{"formula": "InGaTe₃", "sg": "P1, triclinic", "case": "Ga_In⁰, 30-atom cell, from the pure elements", "xc": "mBEEF", "remark": "doubtful: it includes the strain energy of another functional's geometry", "energy of formation [eV]": 0.08}
{"formula": "Ba₂CdAsBi(100) surface", "sg": "Cmc2₁, orthorhombic", "case": "7.1 Å film", "xc": "GGA-PBEsol", "surface energy σ [J m⁻²]": 0.67}
{"formula": "Sc₄PS₄(110) surface", "sg": "I4/m, tetragonal", "case": "5.8 Å film", "xc": "HSEsol", "calculated energy gap [eV]": 0.00}
{"formula": "YHf₄Ru₅(110) surface", "sg": "P4/mmm, tetragonal", "case": "4.6 Å film", "xc": "GGA-PBEsol", "density of states N(E) averaged over approximately E_F ± 0.2 eV [states/eV per atom]": 0.887}
{"formula": "ordered PbS₀.₈Se₀.₂(001) surface", "sg": "I4/m, tetragonal", "case": "11.9 Å film", "xc": "HSE06 hybrid DFT", "ionization potential (IP) [eV]": 4.98}
{"formula": "Hf3Si", "sg": "I4/mmm", "case": "neutral Hf vacancy (site 1 of 2), 36-atom cell, Hf-rich", "xc": "vdW-DF-C09", "remark": "doubtful: it includes the strain energy of another functional's geometry", "energy of formation [eV]": 1.84}
{"formula": "SnGe₅Se₃S₃", "sg": "Cm, monoclinic", "xc": "GGA-PBEsol", "mass density [g/cm³]": 5.332, "mean distance to the closest neighbouring atom [Å]": 2.638, "lattice parameter a [Å]": 13.09, "b [Å]": 3.880, "lattice parameter c [Å]": 11.10, "conventional unit-cell parameter β [deg]": 115.7}
{"formula": "CoNiAs(110) surface", "sg": "F4̄3m, cubic", "case": "9.5 Å film", "xc": "r2SCAN meta-GGA", "work function φ [eV]": 4.76}
{"formula": "CaRuP", "case": "(100) film, about 12 Å thick (on the ordered crystal's own axes), with Mg for the outermost Ca", "xc": "r2SCAN meta-GGA", "work function φ [eV]": 4.11}
{"formula": "LuScO₃(100) surface", "sg": "Pnma, orthorhombic", "case": "8.4 Å film", "xc": "r2SCAN+rVV10", "surface energy σ [J m⁻²]": 1.73}
{"formula": "Ni₅Ge(110) surface", "sg": "Cmme, orthorhombic", "case": "6.0 Å film", "xc": "HSE06 hybrid DFT", "remark": "doubtful: it includes the strain energy of another functional's geometry", "surface energy σ [J m⁻²]": 1.33}
{"formula": "Ca₂RhIn₃", "sg": "P6₃/mmc, hexagonal", "xc": "DFT-LDA", "density of states N(E) averaged over approximately E_F ± 0.4 eV [states/eV per atom]": 0.520}
{"formula": "V₃WAl₂C₂", "sg": "P3m1, trigonal", "xc": "GGA-PBEsol", "bulk elastic modulus [GPa]": 193}
{"formula": "AuIn₄Sb", "sg": "R3̄m, rhombohedral", "xc": "HSE06 hybrid DFT", "density of states N(E) averaged over approximately E_F ± 0.2 eV [states/eV per atom]": 0.357}
{"formula": "W₃VS₇Se", "sg": "Pm, monoclinic", "case": "v_S⁰ (site 3 of 7), 24-atom cell, from the pure elements", "xc": "MACE-MPA-0 (machine-learned potential)", "remark": "doubtful: it includes the strain energy of another functional's geometry", "energy of formation [eV]": 2.26}
{"formula": "Na5BrI4", "sg": "I4/mmm", "xc": "r2SCAN meta-GGA", "volume [Å³ per atom]": 32.4}
{"formula": "BaO3", "sg": "Aea2", "case": "P substituting for O (5-fold site), 16.7% P", "xc": "HSE06 hybrid DFT", "calculated largest energy gap near the Fermi level [eV]": 1.153, "calculated highest occupied to lowest unoccupied eigenvalue gap [eV]": 1.153, "total spin moment m_s of the cell [Bohr magnetons]": 1, "largest on-site spin moment [Bohr magnetons]": 0.118}
{"formula": "CuHg₂AlSe₄", "sg": "I4̄, tetragonal", "xc": "DFT-LDA", "volume [Å³ per atom]": 24.0}
{"formula": "InAl2B2As5", "sg": "Cm", "case": "(010) surface, 5.6 Å film", "xc": "HISS", "calculated energy gap [eV]": 0.94}
{"formula": "NbF₄", "sg": "I4/mmm, tetragonal", "case": "sheet, 3 layers", "xc": "r2SCAN+rVV10", "work function φ [eV]": 5.20}
{"formula": "RhNi₂Te₆(101̄0) surface", "sg": "P3̄1m, trigonal", "case": "17.5 Å film", "xc": "DFT-LDA", "work function φ [eV]": 5.15}
{"formula": "Zr₃NbS₈", "sg": "R3̄m, rhombohedral", "xc": "rVV10", "volume [Å³ per atom]": 22.6}
{"formula": "Sr₂La₂CoTe₂O₁₂", "sg": "R3̄, rhombohedral", "xc": "LDA+U", "calculated energy gap [eV]": 2.91}
{"formula": "BaZn₃Ga", "sg": "I4mm, tetragonal", "xc": "GGA-PBEsol", "ΔE_f [eV atom⁻¹]": -0.26}
{"formula": "Sb₂S₃", "case": "V_Sb⁰ (3-fold site) in a sheet, 30-atom cell", "xc": "r2SCAN+rVV10", "remark": "doubtful", "E_vac − E_CBM [eV]": 5.28}
{"formula": "ThIrAl", "sg": "P31m, trigonal", "case": "Ru_Ir (next to 3 Al and 6 Th), 1 in 9", "xc": "DFT-LDA", "remark": "doubtful: it includes the strain energy of another functional's geometry", "substitution energy E_sub [eV]": 0.98}
{"formula": "Y₅HfP₆(010) surface", "sg": "C2/m, monoclinic", "case": "11.7 Å film", "xc": "MACE-MPA-0 (machine-learned potential)", "surface energy σ [J m⁻²]": 1.42}
{"formula": "USb", "sg": "Fm3̄m, cubic", "expt.": "volume = 29.66 Å³/atom (diffraction)", "xc": "PET-OMat-S (machine-learned potential)", "volume [Å³ per atom]": 30.1}
{"formula": "PtAg(101̄1) surface", "sg": "R3̄m, rhombohedral", "case": "7.2 Å film", "xc": "HSEsol", "work function φ [eV]": 4.97}
{"formula": "Mg2Ir3Sb", "case": "(10-10) film, about 8 Å thick (on the ordered crystal's own axes), with Zn for the outermost Mg", "xc": "optB88-vdW", "density of states N(E) averaged over approximately E_F ± 0.2 eV [states/eV per atom]": 0.631}
{"formula": "ScCu₅", "sg": "F4̄3m, cubic", "case": "Ti_Sc, 1 in 4", "xc": "r2SCAN meta-GGA", "density of states N(E) averaged over approximately E_F ± 0.4 eV [states/eV per atom]": 0.511}
{"formula": "InNbO4", "sg": "P2/c", "xc": "optB86b-vdW", "calculated E_g^dir [eV]": 3.448}